Simulation summary

1. tetragonal FeNb2PtSn2 (I-42d, tetragonal): r²SCANh volume 18.7 A^3/atom
2. HgZn4STe4 (R3m), -0.5% uniaxial strain along [1-100]: PET-MAD-S 1.6 (machine-learned potential) volume 27.9 A^3/atom
3. trigonal F6GeKLi (P312, trigonal): GGA-PBEsol volume 14.5 A^3/atom
4. solid hydrogen peroxide (HO): vdW-DF-cx volume 7.1 A^3/atom [measured: volume 8.24 Å³/atom (diffraction)]
5. trigonal Au2Ge2LaZn (P-3m1, trigonal): HSE volume 20.0 A^3/atom
6. triclinic LiS8 (P-1, triclinic), at 6 GPa: HSE06+D3(BJ) volume 16.9 A^3/atom
7. PNO2F6 (Cmmm), at 0.5 GPa: PBEsol+D3 (remark: doubtful: it relaxed to a cell whose proportions differ from the given one's by over 8%) volume 10.8 A^3/atom
8. tetragonal LaO4V (I4_1/a, tetragonal): PET-OMat-S (machine-learned potential) volume 13.8 A^3/atom [measured: LaO4V (P21/c): volume 13.91 Å³/atom (diffraction)]
9. LiAcPH (P4/nmm): HSE volume 18.3 A^3/atom
10. orthorhombic BeHg3Se2Te2 (Pmm2, orthorhombic): PET-OMat-S (machine-learned potential) volume 29.8 A^3/atom
11. 27R-CSi (R3m, rhombohedral), -3% uniaxial strain along [1-100]: r²SCAN volume 10.1 A^3/atom [measured: unstrained CSi (27-layer polytype, R3m): volume 10.34 Å³/atom (diffraction)]
12. trigonal Cd3Pd2 (P-3m1, trigonal): HSE03 volume 20.0 A^3/atom